DFT-PBE gives MoN2Ti (P-6m2) a frequency of the lowest Γ-point optical mode (negative values denote imaginary frequencies) of 167.5 cm^-1. DFT-HSE06 gives As4GaIn3 (P-43m) (on the lattice of In3GaP4) a calculated Eg (direct) of 1.346 eV. Experimentally, unstrained In0.75Ga0.25As (alloy, F-43m) has a band gap of 0.57 eV (12 K, band-to-band photoluminescence peak). DFT (LDA) gives GeSb2Te4 (I-4m2) (at 4 GPa) a cell volume per atom of 28.0 Å3/atom. DFT-PBE gives CaIn2Si2 (P4mm) (remark: doubtful) an electronic density of states near the Fermi level (within about 0.2 eV) of 0.143 states/eV per atom. DFT-PBEsol predicts that CaMgAsI (Pmm2) has an enthalpy of formation of -0.91 eV per atom. PBE+D3(BJ) predicts that 21R-silicon carbide (+1.5% uniaxial strain along [0001], other dimensions held) has an effective mass of electrons of 0.52 m_0. Experimentally, unstrained SiC (alpha, wurtzite, P63mc) has an electron mass of 0.6 m_e (300 K). GFN1-xTB (tight binding) gives MoNbSe8W2 (P3m1) (at 4 GPa) an electronic density of states near the Fermi level (within about 0.4 eV) of 0.295 states/eV per atom. DFT-r2SCAN gives fluorite-type platinum dialuminide (Fm-3m) a cell volume per atom of 17.2 Å3/atom. In experiments on it, the volume is 17.20 Å³/atom (diffraction). PBE+D3(BJ) gives C3GeSi4 (P-4m2) an enthalpy of formation of 0.07 eV per atom. GW (G0W0 from LDA) predicts that cubic barium titanate (Pm-3m) (+1.5% biaxial strain in the (001) plane) has a calculated Eg (direct) of 3.172 eV. As measured, unstrained BaTiO3 (Pm-3m) has a band gap of 3.41 eV (thermal gap from high-temperature equilibrium conductivity (above 600 C), conductivity minimum vs PO2). PET-OMat-S (machine-learned potential) gives EuPbTe2 (R-3m) a frequency of the lowest Γ-point optical mode (negative values denote imaginary frequencies) of 45.86 cm^-1. DFT-PBE predicts that Fe3O10P2 (C2/m) (+2% uniaxial strain along [100]) has a cell parameter a of 13.90 Å, a b lattice parameter of 5.233 Å, a length of lattice vector c of 5.155 Å, a density of 3.677 g/cm³, an avg. NN distance rNN of 1.654 Å and a minimum distance from Fe to its nearest neighbors of 1.862 Å. DFT-PBEsol predicts that FeB-type HfSi (Pnma) (+1.5% shear strain between [010] and [100]) has an electronic density of states near the Fermi level (within about 0.2 eV) of 0.217 states/eV per atom. PET-OMat-S (machine-learned potential) gives Al2Ga2InSb5 (R3m) (remark: without LO-TO splitting) a highest phonon wavenumber at q = 0 (without LO–TO splitting) of 311 cm^-1. PET-OMat-S (machine-learned potential) predicts that ditantalum silicide (Ta2Si) (I4/mcm) (-1.5% biaxial strain in the (100) plane) has a cell volume per atom of 15.9 Å3/atom. DFT-PBEsol predicts that Au2GeS4Zn (I-42m) (at 1.5 GPa) has a cell volume per atom of 20.5 Å3/atom.